Relaxed structures from a DFT study of Gd on Ta's site in SrBi2Ta2O9 (Cmc21)

They can include metastable forms and reference structures, such as a clean host or a free molecule. Learned potentials proposed many of the starting structures, and made any amorphous part.

A periodic cell (Bi16GdO72Sr8Ta15, charge -2), relaxed in HSE06 with forces of up to 0.13 eV/Å left:
112
Lattice="0 0 -11.1166 0 11.1055 -5.5583 12.5713 -2.7764 0" pbc="T T T"
O 10.369 8.432 -15.565
O 1.678 8.418 -15.393
O 6.249 8.473 -15.117
O 12.521 3.921 -14.114
O 8.637 4.619 -14.082
O 3.908 7.342 -14.097
Ta 10.465 4.179 -13.998
Ta 2.08 6.948 -14.019
Sr 0.017 9.696 -13.943
Bi 5.073 3.98 -13.457
Bi 7.564 6.745 -13.475
Bi 5.025 9.49 -13.447
O 2.084 5.402 -12.857
O 10.399 2.685 -12.781
O 10.387 8.228 -12.756
O 1.704 2.664 -12.614
O 10.871 5.489 -12.607
O 1.649 8.136 -12.554
O 6.329 2.67 -12.359
O 6.327 5.423 -12.341
O 6.259 8.177 -12.33
O 8.659 0.966 -11.372
O 12.519 1.689 -11.404
O 3.936 3.82 -11.329
Ta 2.099 4.174 -11.259
O 8.638 6.584 -11.347
O 12.53 7.182 -11.3
O 3.938 9.262 -11.284
Sr 0.029 1.383 -11.165
Ta 10.508 1.386 -11.223
Sr 12.539 4.163 -11.181
Ta 10.487 6.94 -11.219
Ta 2.104 9.681 -11.232
Bi 7.593 -1.2 -10.659
Bi 7.624 4.396 -10.712
Bi 5.049 7.123 -10.67
Bi 5.096 1.6 -10.601
O 2.152 0.113 -10.241
O 10.418 2.864 -9.988
O 2.084 5.697 -10.05
O 10.459 8.422 -9.979
O 1.576 2.983 -9.909
O 10.882 0.081 -9.843
O 10.847 5.608 -9.837
O 1.616 8.379 -9.811
O 6.348 0.129 -9.57
O 6.409 2.969 -9.6
O 6.374 5.716 -9.573
O 6.267 8.474 -9.549
O 12.431 -1.718 -8.565
O 8.63 -0.961 -8.586
O 12.52 3.875 -8.555
O 3.903 7.315 -8.562
O 4.342 1.879 -8.538
O 8.646 4.577 -8.547
Ta 2.071 6.947 -8.474
Ta 10.513 -1.391 -8.425
Gd 2.233 1.411 -8.43
Sr 12.556 1.393 -8.39
Ta 10.482 4.171 -8.43
Sr 12.552 6.948 -8.428
Bi 5.113 3.914 -7.96
Bi 7.591 1.151 -7.882
Bi 7.578 6.753 -7.901
Bi 5.05 9.542 -7.903
O 2.101 -0.414 -7.252
O 10.406 2.664 -7.21
O 2.057 5.464 -7.22
O 10.463 8.221 -7.223
O 10.879 5.47 -7.056
O 1.614 8.225 -7.088
O 10.869 -0.065 -7.044
O 1.494 2.825 -6.918
O 6.314 -0.151 -6.774
O 6.256 8.172 -6.785
O 6.372 2.695 -6.723
O 6.359 5.452 -6.742
O 8.638 0.955 -5.782
O 3.915 3.78 -5.805
O 8.657 6.554 -5.797
O 12.544 7.191 -5.772
O 3.921 9.267 -5.841
O 12.481 1.718 -5.666
Ta 2.091 4.148 -5.679
Ta 10.493 6.95 -5.655
Ta 2.089 9.688 -5.72
Sr 12.556 -1.395 -5.608
Ta 10.486 1.401 -5.644
Sr -0.001 6.952 -5.624
Bi 7.553 4.368 -5.156
Bi 5.058 7.123 -5.165
Bi 7.556 -1.194 -5.12
Bi 5.084 1.593 -5.136
O 2.097 0.122 -4.502
O 2.059 5.69 -4.451
O 10.345 2.891 -4.419
O 10.865 0.065 -4.27
O 10.871 5.629 -4.279
O 1.684 2.876 -4.241
O 6.324 0.148 -4.014
O 6.274 2.935 -4.002
O 6.318 5.695 -3.996
O 12.567 -1.642 -3
O 8.653 -1.018 -3.005
O 3.932 1.744 -3.036
Ta 10.492 -1.376 -2.877
Ta 2.095 1.387 -2.91
Sr 0.008 4.18 -2.87
Bi 7.579 1.198 -2.321
O 2.101 -0.185 -1.785
O 10.895 -0.082 -1.5
O 6.348 -0.163 -1.245

A periodic cell (Bi16GdO72Sr8Ta15, charge -1, net moment 1 μB), relaxed in HSE06 with forces of up to 0.12 eV/Å left:
112
Lattice="0 0 -11.1166 0 11.1055 -5.5583 12.5713 -2.7764 0" pbc="T T T"
O 10.369 8.419 -15.55
O 1.689 8.421 -15.385
O 6.26 8.462 -15.118
O 8.669 4.546 -14.16
O 12.563 3.938 -14.088
O 3.919 7.345 -14.093
Ta 10.499 4.178 -14.005
Ta 2.082 6.97 -13.99
Sr 0.024 9.719 -13.939
Bi 5.073 3.964 -13.478
Bi 7.55 6.745 -13.486
Bi 5.015 9.474 -13.451
O 2.097 5.406 -12.856
O 10.406 2.68 -12.792
O 10.384 8.234 -12.745
O 1.7 2.679 -12.609
O 10.864 5.479 -12.621
O 1.676 8.158 -12.542
O 6.323 2.669 -12.365
O 6.336 5.404 -12.358
O 6.271 8.172 -12.336
O 8.644 0.985 -11.375
O 12.516 1.691 -11.398
O 8.636 6.565 -11.354
O 3.94 3.814 -11.321
Ta 2.102 4.183 -11.255
O 12.521 7.16 -11.292
O 3.945 9.274 -11.284
Sr 0.026 1.387 -11.168
Ta 10.494 1.388 -11.232
Sr 12.547 4.174 -11.171
Ta 10.482 6.933 -11.213
Ta 2.113 9.695 -11.21
Bi 7.577 -1.208 -10.676
Bi 7.619 4.382 -10.738
Bi 5.036 7.107 -10.668
Bi 5.051 1.605 -10.627
O 2.149 0.116 -10.167
O 10.438 2.852 -9.971
O 2.078 5.704 -10.045
O 10.454 8.407 -9.972
O 10.856 0.071 -9.857
O 1.568 2.993 -9.905
O 10.839 5.595 -9.833
O 1.624 8.387 -9.8
O 6.32 0.128 -9.575
O 6.417 2.93 -9.608
O 6.369 5.694 -9.588
O 6.269 8.456 -9.557
O 8.609 -0.977 -8.601
O 4.295 1.902 -8.577
O 3.918 7.317 -8.585
O 12.412 -1.683 -8.544
Sr 12.505 1.43 -8.473
O 12.534 3.89 -8.522
O 8.643 4.562 -8.53
Ta 2.084 6.954 -8.461
Ta 10.483 -1.403 -8.438
Gd 2.183 1.461 -8.389
Ta 10.474 4.173 -8.425
Sr 12.564 6.957 -8.419
Bi 7.511 1.16 -7.97
Bi 5.115 3.921 -8.007
Bi 7.57 6.744 -7.903
Bi 5.039 9.546 -7.896
O 2.076 -0.361 -7.208
O 10.422 2.664 -7.187
O 2.12 5.475 -7.204
O 10.476 8.231 -7.211
O 10.882 5.479 -7.055
O 1.649 8.241 -7.076
O 10.807 -0.045 -7.038
O 1.337 2.932 -6.872
O 6.3 -0.146 -6.779
O 6.346 2.674 -6.771
O 6.338 5.455 -6.752
O 6.26 8.179 -6.785
O 3.948 3.733 -5.857
O 8.659 6.553 -5.8
O 12.555 7.188 -5.761
O 3.932 9.296 -5.826
O 8.552 1.055 -5.677
Ta 10.354 1.352 -5.672
O -0.001 4.414 -5.748
Ta 10.491 6.944 -5.657
Ta 2.098 9.715 -5.693
Sr 12.523 -1.426 -5.587
Ta 2.178 4.193 -5.643
Sr 0.015 6.99 -5.642
Bi 5.105 1.552 -5.157
Bi 7.54 4.355 -5.177
Bi 5.064 7.127 -5.175
Bi 7.518 -1.238 -5.114
O 2.089 0.122 -4.47
O 2.066 5.698 -4.456
O 10.578 2.836 -4.445
O 10.858 0.057 -4.3
O 10.893 5.62 -4.29
O 1.736 2.901 -4.238
O 6.302 0.115 -4.005
O 6.269 2.921 -4.026
O 6.317 5.683 -4.006
O 12.564 -1.617 -3.01
O 8.649 -1.032 -3.011
O 3.943 1.732 -3.017
Ta 10.487 -1.379 -2.876
Ta 2.107 1.401 -2.899
Sr 12.566 1.399 -2.854
Bi 7.567 1.193 -2.324
O 2.094 -0.15 -1.743
O 10.883 -0.074 -1.508
O 6.335 -0.161 -1.241

A periodic cell (Bi16GdO72Sr8Ta15), relaxed in DD-RSH-CAM with forces of up to 0.13 eV/Å left:
112
Lattice="0 0 -11.1166 0 11.1055 -5.5583 12.5713 -2.7764 0" pbc="T T T"
O 10.401 8.385 -15.509
O 1.633 8.372 -15.43
O 6.199 8.603 -15.13
O 3.88 7.359 -14.155
O 12.502 3.944 -14.111
O 8.655 4.626 -14.147
Ta 10.517 4.184 -13.985
Ta 2.047 6.962 -14.033
Sr 0.053 9.741 -13.965
Bi 5.04 4.043 -13.395
Bi 7.588 6.762 -13.41
Bi 5.022 9.504 -13.425
O 2.039 5.482 -12.805
O 10.455 2.736 -12.729
O 10.423 8.277 -12.712
O 1.681 2.703 -12.633
O 10.859 5.527 -12.639
O 1.626 8.206 -12.603
O 6.224 2.557 -12.428
O 6.397 5.364 -12.372
O 6.173 8.107 -12.369
O 3.92 3.873 -11.457
O 8.712 0.927 -11.422
O 12.559 1.667 -11.372
Ta 2.07 4.194 -11.259
O 8.647 6.551 -11.328
O 12.517 7.161 -11.268
O 3.896 9.216 -11.302
Ta 10.536 1.368 -11.221
Sr 12.543 4.156 -11.196
Ta 10.512 6.942 -11.197
Ta 2.056 9.678 -11.213
Sr 0.075 1.385 -11.146
Bi 5.233 1.583 -10.807
Bi 7.632 -1.182 -10.693
Bi 7.706 4.455 -10.691
Bi 4.962 7.232 -10.685
O 2.09 -0.002 -10.076
O 10.451 2.809 -9.953
O 2.082 5.653 -9.989
O 10.922 0.049 -9.875
O 1.7 2.939 -9.915
O 10.862 5.575 -9.869
O 10.459 8.384 -9.927
O 1.601 8.334 -9.825
O 6.493 0.267 -9.665
O 6.233 3.107 -9.741
O 6.358 5.702 -9.567
O 6.197 8.504 -9.585
O 8.674 -0.872 -8.618
O 8.676 4.583 -8.623
O 3.88 7.313 -8.553
O 12.472 -1.649 -8.533
O 12.519 3.861 -8.536
Ta 10.584 -1.39 -8.422
Gd 2.387 1.441 -8.399
Sr 0.025 4.141 -8.394
Ta 10.506 4.15 -8.424
Ta 2.042 6.946 -8.448
Sr 12.546 6.941 -8.436
Bi 5.141 4.316 -8.281
O 4.572 1.74 -8.026
Bi 7.701 0.983 -7.924
Bi 5.045 9.477 -7.887
Bi 7.649 6.744 -7.835
O 5.641 2.352 -7.323
O 10.401 2.7 -7.163
O 2.05 5.5 -7.155
O 10.463 8.259 -7.184
O 2.027 -0.277 -7.126
O 10.865 -0.039 -7.075
O 10.877 5.489 -7.089
O 1.598 8.256 -7.103
O 1.558 2.839 -6.939
O 6.415 5.281 -6.903
O 6.439 -0.292 -6.849
O 6.266 8.137 -6.79
O 8.649 0.91 -5.773
O 8.666 6.54 -5.846
O 12.523 7.188 -5.774
O 3.892 9.248 -5.835
O 12.457 1.682 -5.674
Ta 10.53 6.949 -5.652
Ta 2.069 9.685 -5.703
Sr 0.011 1.385 -5.649
Ta 10.5 1.394 -5.631
O 3.881 3.756 -5.58
Ta 2.098 4.139 -5.65
Sr 12.562 4.147 -5.649
Bi 7.563 -1.147 -5.089
Bi 5.023 7.205 -5.075
Bi 4.904 1.677 -4.982
Bi 7.639 4.434 -4.998
O 2.072 0.04 -4.399
O 10.359 2.841 -4.368
O 1.981 5.651 -4.387
O 10.869 0.025 -4.288
O 1.619 2.826 -4.255
O 10.869 5.603 -4.316
O 6.268 2.972 -4.1
O 6.329 0.156 -3.982
O 6.402 5.81 -4.022
O 3.876 1.767 -3.063
O 12.564 -1.659 -2.99
Ta 10.51 -1.367 -2.865
O 8.667 -0.959 -2.937
Ta 2.015 1.393 -2.891
Sr 0.007 4.196 -2.89
Bi 7.614 1.115 -2.383
O 2.06 -0.104 -1.666
O 10.951 -0.058 -1.526
O 6.335 -0.138 -1.198

A periodic cell (Bi16GdO72Sr8Ta15, charge -1, net moment 1 μB), relaxed in DD-RSH-CAM with forces of up to 0.11 eV/Å left:
112
Lattice="0 0 -11.1166 0 11.1055 -5.5583 12.5713 -2.7764 0" pbc="T T T"
O 10.389 8.395 -15.548
O 1.654 8.387 -15.43
O 6.196 8.53 -15.1
O 12.511 3.921 -14.14
O 8.652 4.593 -14.133
O 3.88 7.346 -14.132
Ta 10.499 4.17 -14.004
Ta 2.055 6.946 -14.039
Sr 0.017 9.702 -13.971
Bi 5.065 3.986 -13.379
Bi 7.554 6.757 -13.413
Bi 5.007 9.483 -13.367
O 10.419 2.717 -12.765
O 2.046 5.435 -12.845
O 10.426 8.259 -12.74
O 10.865 5.506 -12.646
O 1.628 8.162 -12.603
O 6.364 5.379 -12.355
O 6.274 2.609 -12.32
O 6.217 8.133 -12.326
O 8.679 0.97 -11.395
O 12.514 1.683 -11.427
O 3.909 3.828 -11.369
O 8.657 6.594 -11.354
Ta 2.07 4.178 -11.275
O 12.533 7.17 -11.325
O 3.905 9.228 -11.294
Sr 0.023 1.37 -11.205
Ta 10.528 1.383 -11.229
Sr 12.536 4.159 -11.208
Ta 10.508 6.941 -11.227
Ta 2.074 9.678 -11.243
Bi 7.573 -1.191 -10.582
Bi 5.153 1.661 -10.612
Bi 7.666 4.443 -10.633
Bi 5.013 7.133 -10.605
O 2.123 0.059 -10.204
O 10.443 2.83 -9.974
O 1.547 2.962 -9.961
O 2.052 5.665 -10.038
O 10.495 8.391 -9.962
O 10.887 0.059 -9.878
O 10.854 5.592 -9.876
O 1.589 8.353 -9.845
O 6.375 0.201 -9.56
O 6.401 3.025 -9.571
O 6.391 5.747 -9.563
O 6.236 8.487 -9.54
O 12.438 -1.71 -8.584
O 8.65 -0.975 -8.588
O 12.507 3.886 -8.585
O 8.674 4.594 -8.586
O 3.865 7.314 -8.589
Gd 2.186 1.425 -8.456
O 4.266 2.128 -8.516
Ta 2.033 6.955 -8.492
Sr 12.55 6.963 -8.45
Ta 10.535 -1.395 -8.435
Sr 12.547 1.405 -8.424
Ta 10.505 4.173 -8.437
Bi 7.574 6.787 -7.889
Bi 7.659 1.097 -7.811
Bi 5.238 3.864 -7.823
Bi 5.029 9.519 -7.831
O 2.108 -0.366 -7.219
O 10.439 2.694 -7.19
O 1.979 5.501 -7.214
O 10.507 8.253 -7.208
O 10.885 -0.047 -7.084
O 10.892 5.486 -7.092
O 1.592 8.244 -7.126
O 1.468 2.846 -6.948
O 6.356 -0.205 -6.768
O 6.363 5.396 -6.796
O 6.225 8.129 -6.781
O 6.401 2.607 -6.679
O 3.908 3.845 -5.953
O 8.669 6.552 -5.857
O 3.882 9.24 -5.867
O 8.677 0.923 -5.793
O 12.538 7.175 -5.781
O 12.488 1.7 -5.657
Ta 2.074 4.155 -5.718
Sr 12.567 4.163 -5.655
Ta 10.496 6.943 -5.666
Ta 2.05 9.679 -5.731
Sr 12.561 -1.396 -5.622
Ta 10.513 1.394 -5.649
Bi 7.565 -1.219 -5.064
Bi 5.019 7.158 -5.077
Bi 5.109 1.558 -5.026
Bi 7.604 4.358 -4.999
O 2.066 0.076 -4.472
O 10.363 2.857 -4.408
O 2.045 5.661 -4.441
O 10.876 0.043 -4.3
O 1.737 2.858 -4.288
O 10.865 5.607 -4.317
O 6.361 0.156 -4.009
O 6.262 2.963 -3.961
O 6.354 5.747 -4.009
O 8.673 -1.024 -3.013
O 0.004 1.163 -3.025
O 3.927 1.704 -3.037
Ta 10.514 -1.373 -2.884
Ta 2.087 1.385 -2.919
Sr 0.027 4.165 -2.902
Bi 7.597 1.162 -2.246
O 2.059 -0.148 -1.754
O 10.898 -0.062 -1.534
O 1.7 2.687 -1.54
O 6.34 -0.176 -1.213

A periodic cell (Bi16GdO72Sr8Ta15, charge -2), relaxed in DD-RSH-CAM:
112
Lattice="0 0 -11.1166 0 11.1055 -5.5583 12.5713 -2.7764 0" pbc="T T T"
O 10.401 8.395 -15.539
O 1.66 8.393 -15.424
O 6.215 8.524 -15.122
O 12.52 3.93 -14.126
O 8.665 4.626 -14.102
O 3.879 7.344 -14.126
Ta 10.483 4.182 -14.002
Ta 2.058 6.948 -14.033
Sr 0.025 9.707 -13.96
Bi 5.075 3.975 -13.401
Bi 7.576 6.728 -13.43
Bi 5.023 9.476 -13.393
O 10.427 2.723 -12.755
O 2.046 5.436 -12.837
O 10.43 8.264 -12.728
O 1.689 2.684 -12.643
O 10.884 5.511 -12.637
O 1.636 8.162 -12.588
O 6.295 2.627 -12.364
O 6.365 5.384 -12.349
O 6.226 8.135 -12.337
O 8.681 0.974 -11.394
O 12.517 1.68 -11.417
O 3.907 3.835 -11.361
O 8.666 6.581 -11.37
Ta 2.077 4.176 -11.272
O 12.527 7.161 -11.299
O 3.907 9.25 -11.308
Sr 0.029 1.375 -11.185
Ta 10.525 1.384 -11.228
Sr 12.54 4.157 -11.204
Ta 10.509 6.936 -11.221
Ta 2.082 9.674 -11.234
Bi 7.641 4.416 -10.651
Bi 7.603 -1.189 -10.602
Bi 5.111 1.607 -10.564
Bi 5.048 7.135 -10.619
O 2.108 0.06 -10.2
O 10.451 2.83 -9.966
O 2.048 5.667 -10.032
O 10.49 8.386 -9.954
O 10.89 0.063 -9.874
O 1.57 2.965 -9.942
O 10.853 5.586 -9.864
O 1.597 8.353 -9.833
O 6.389 0.178 -9.578
O 6.376 3.011 -9.608
O 6.411 5.758 -9.574
O 6.23 8.518 -9.554
O 12.432 -1.703 -8.583
O 8.658 -0.967 -8.607
O 12.516 3.88 -8.563
O 8.671 4.57 -8.57
O 3.872 7.311 -8.588
O 4.329 1.902 -8.548
Ta 2.049 6.944 -8.483
Ta 10.534 -1.389 -8.427
Gd 2.22 1.416 -8.443
Sr 12.555 1.396 -8.414
Ta 10.502 4.169 -8.434
Sr 12.553 6.953 -8.445
Bi 5.112 3.894 -7.92
Bi 5.051 9.536 -7.851
Bi 7.605 1.146 -7.821
Bi 7.582 6.746 -7.847
O 2.055 -0.361 -7.203
O 10.436 2.695 -7.184
O 2.02 5.487 -7.204
O 10.495 8.255 -7.197
O 10.883 -0.046 -7.073
O 10.887 5.486 -7.086
O 1.602 8.237 -7.115
O 1.478 2.84 -6.942
O 6.35 -0.191 -6.783
O 6.225 8.138 -6.789
O 6.349 2.661 -6.724
O 6.399 5.416 -6.741
O 3.892 9.264 -5.863
O 8.665 0.953 -5.802
O 3.88 3.775 -5.835
O 8.685 6.556 -5.818
O 12.542 7.176 -5.787
O 12.479 1.709 -5.671
Ta 2.068 4.144 -5.691
Ta 10.513 6.947 -5.657
Ta 2.066 9.679 -5.729
Sr 12.561 -1.407 -5.626
Ta 10.507 1.397 -5.646
Sr 12.569 4.166 -5.643
Bi 7.561 -1.184 -5.068
Bi 5.077 1.607 -5.081
Bi 7.549 4.383 -5.116
Bi 5.056 7.142 -5.111
O 2.063 0.078 -4.465
O 10.376 2.854 -4.392
O 2.029 5.66 -4.43
O 10.876 0.043 -4.299
O 1.672 2.853 -4.269
O 10.885 5.609 -4.308
O 6.359 0.191 -4.021
O 6.234 2.983 -4.01
O 6.353 5.743 -4.002
O 3.903 1.736 -3.058
O 12.565 -1.633 -3.015
O 8.679 -1.024 -3.029
Ta 10.511 -1.378 -2.882
Ta 2.075 1.388 -2.916
Sr 0.009 4.184 -2.89
Bi 7.584 1.192 -2.27
O 2.062 -0.147 -1.751
O 10.9 -0.062 -1.53
O 6.377 -0.194 -1.247
